Calculated properties

## ordered AlTe₀.₅Se₀.₅, 2D slab
HSE06@PBE results
calculated energy gap: 2.55 eV

## Ca₄In₃ (R3̄), (112̄0) slab, 14.5 Å film
DFT (LDA) results
calculated energy gap: 0.00 eV

## MgNb₂Rh₃ (P4/mmm), (110) slab, 8.3 Å film
DFT (PBEsol) results
calculated energy gap: 0.00 eV

## TiSe2 (R-3m), sheet, 1 layer
r2SCAN+D3(BJ) results
calculated energy gap: 0.00 eV
measured: TiSe2 (normal phase, 2 trilayers, P-3m1): band gap = 0.05 eV (few layers, film, 2 layers, 300 K, ARPES lineshape fitting)

## Pd3MnS4 (P42/m)
hybrid DFT (HSE06) results
calculated energy gap: 0.00 eV

## PbZrO3 (P21/c), (100) surface, 13.9 Å film
DFT (PBEsol) results
calculated energy gap: 2.93 eV

## PdV₄ (Fmmm), (010) slab, 8.5 Å film
hybrid DFT (HSE06) results
calculated energy gap: 0.00 eV

## Ba4Sr4Cu3AgSb4 (P-43m)
DFT (r2SCAN) results
calculated energy gap: 0.31 eV

## CoTa (Cmcm), (010) slab, 4.1 Å film
HISS results
calculated energy gap: 0.00 eV

## InPd₃ (P6₃/mmc)
WC results
calculated energy gap: 0.00 eV

## BiBrSr₄Te₂ (I4/mmm), (100) slab, 16.4 Å film
hybrid DFT (HSE06) results
calculated energy gap: 1.66 eV

## Ga₄PtRu₃ (R3̄m), (101̄0) slab, 4.9 Å film
vdW-DF2 results
calculated energy gap: 0.00 eV

## CoW₂ (I4/mcm), (101) slab, 9.2 Å film
DFT (PBEsol) results
calculated energy gap: 0.00 eV

## GaRh₅Y₆ (Immm), (001) slab, 21.7 Å film
r2SCAN+rVV10 results
calculated energy gap: 0.00 eV

## In₈S₂SeTe (Cm)
DFT (PBEsol) results
calculated energy gap: 0.00 eV

## Cu₃LaP₂ (C2/m), (100) slab, 6.6 Å film
DFT (r2SCAN) results
calculated energy gap: 0.00 eV

## ordered TaW₀.₈Mo₀.₂ (P4/mmm)
BEEF-vdW results
calculated energy gap: 0.00 eV

## rock-salt SrS (Fm-3m), (110) surface, 6.3 Å film
TASK results
calculated energy gap: 3.17 eV
measured: bulk SrS (Fm-3m): band gap = 4.1 eV

## ordered GeSe₀.₂₅Te₀.₇₅ (P2/c), (110) slab, 10.4 Å film
HSEsol results
remark: doubtful: the cells may differ in a second way, such as a distortion that only some of them made, so their differences needn't come from the stated change
calculated energy gap: 1.23 eV

## TaW2MoN4 (P-6m2), (11-20) surface, 7.1 Å film
DFT (PBEsol) results
calculated energy gap: 0.00 eV

## La2Au2Ga (P4/mbm), (100) surface, 11.8 Å film
DFT (r2SCAN) results
calculated energy gap: 0.00 eV

## Sb₄Ta₅ (I4/m), (001) slab, 5.3 Å film
hybrid DFT (HSE06) results
calculated energy gap: 0.00 eV

## Mg3CuAl3Ge2 (P-62m), (10-10) surface, 5.8 Å film
r2SCAN+D3(BJ) results
calculated energy gap: 0.00 eV

## Be₂HgSe₂Te₂Zn (Cm)
AK13 results
calculated energy gap: 1.15 eV